Computed values

compound	symmetry	system	measured	functional	remark	result
Ti8V	I4/mmm	-	-	r²SCAN-L	-	density of states within about 0.2 eV of the Fermi level 2.058 states/eV per atom
Zr2PdMn3Al2	P3m1	-	-	DFT (LDA)	doubtful: it includes the strain energy of another functional's geometry	formation energy -0.1 eV/atom
SrMnSb	P4/nmm	P = 4.5 GPa	-	DFT-r2SCAN	-	transverse speed of sound in a polycrystal 2.425 km/s; elastic Debye temperature 273.9 K
Sr3WO6	Fm-3m	-	-	DFT-PBEsol	-	electron effective mass 0.76 m_e
Sc5PdSn4	P4/mmm	-	-	DFT-HSE06	-	density of states within about 0.2 eV of the Fermi level 0.715 states/eV per atom
Sr3Cu2Zn2Sb4	P-3m1	-	-	MACE-MPA-0 (machine-learned potential)	-	volume 27 Å³/atom
Ru2Cu7Al3	I-4m2	biaxially strained by +3% in the (001) plane	-	PET-OMat-S (machine-learned potential)	-	volume 13 Å³/atom
Cu2GeSe3	Cm	-	-	DFT-HSE06	-	density of states within about 0.4 eV of the Fermi level 0.193 states/eV per atom
ordered Sn0.125Ge0.125Si0.75	I-4	+2.4% (100) biaxial strain, out-of-plane dimension fixed	-	DFT (LDA)	-	computed smallest direct gap 0.458 eV
MgAsP	C222	[001]–[010] shear strain: +1.5%	-	MACE-MPA-0 (machine-learned potential)	-	energy relative to the unstrained cell 0.309 meV/atom; shear stress 0.290 GPa
C5H8S3	C2/c	-	-	rVV10	-	hole mass (harmonic mean over directions) 2.614 m_e; shear modulus (Hill average) 4.22 GPa; Young's modulus (Hill average) 11.30 GPa; Poisson's ratio (Hill average) 0.340
Ga6AlPSb6	Imm2	-	-	DFT-HSE06	doubtful: it includes the strain energy of another functional's geometry	formation energy -0.3 eV/atom
ordered Hf0.125Zr0.875	Immm	-	-	MACE-MPA-0 (machine-learned potential)	-	volume 23 Å³/atom
Li2SnGeS4	Cm	biaxially strained by -1% in the (100) plane	-	DFT-PBEsol	-	volume 20 Å³/atom
μ-Ta6Ni7	-	-	-	DFT-HSE06	-	computed band gap 0.0 eV
Ca2OsBiO6	R-3	biaxially strained by -2% in the (0001) plane	-	DFT-PBEsol	-	reflectance at 589 nm 21.95 %; refractive index at 589 nm 2.623; extinction coefficient at 589 nm 0.563; refractive index at 193 nm 1.900; extinction coefficient at 193 nm 1.214
Ta2Nb2SiP7	P1	-	-	TASK	-	computed band gap 0.0 eV
HfVSe2Te2	P3m1	-	-	rev-vdW-DF2	-	magnetic moment 0.2 μB/atom
TiCoCu	I4mm	+1.6% biaxial strain in the (001) plane	-	EAM (force field)	doubtful: it relaxed to a cell whose proportions differ from the given one's by over 8%	volume 14 Å³/atom
Ti2ZrMoC4	C2/m	-	-	DFT-PBEsol	without LO-TO splitting	highest zone-center phonon 706 cm-1
Mg2MnCl6	C2/m	ferromagnetically ordered	-	rev-vdW-DF2	-	volume 22 Å³/atom
Hf4SnS3Se7	P3m1	-	-	r²SCAN+D3(BJ)	-	computed smallest direct gap 1.519 eV
PtNi4	Immm	-	-	DFT-PBEsol	-	magnetic moment 0.6 μB/atom
Tl2SnF6	Fm-3m	-	-	DFT-PBEsol	-	electron effective mass 0.66 m_e
C2N2S	Pbca	-	volume = 18.88 Å³/atom (diffraction)	rVV10	-	volume 17 Å³/atom
CoPt2Cu2	P-3m1	-2.4% [0001] uniaxial strain	-	DFT-r2SCAN	-	computed band gap 0.0 eV
Li2MnCl4	I-42m	biaxially strained by +1.6% in the (001) plane	-	DFT-r2SCAN	-	magnetic moment 0.7 μB/atom
Mo2NiPt	Pmm2	P = 4 GPa	-	DFT-r2SCAN	-	lattice constant a 2.675 Å; lattice constant b 4.335 Å; lattice constant c 4.806 Å; density 13.28 g/cm³; mean distance to the nearest neighbour 2.662 Å; shortest distance from Mo to its first shell of neighbours 2.667 Å
wurtzite-derived Mg2PN3	-	+0.75% [001] uniaxial strain	-	DFT-HSE06	-	computed smallest direct gap 5.848 eV; median energy of the optical transitions 10.98 eV; energy relative to the unstrained cell 0.266 meV/atom; uniaxial stress, positive in tension 1.168 GPa
AuHgGa2	Cmcm	-	-	PET-OMat-S (machine-learned potential)	-	bulk modulus 55 GPa
laitakarite (Bi4Se3)	-	+1.2% [11-20] uniaxial strain	-	rVV10	-	energy relative to the unstrained cell 0.550 meV/atom; uniaxial stress, positive in tension 0.532 GPa
La8As4Sb3P	I4/mmm	-	-	WC	-	computed band gap 0.0 eV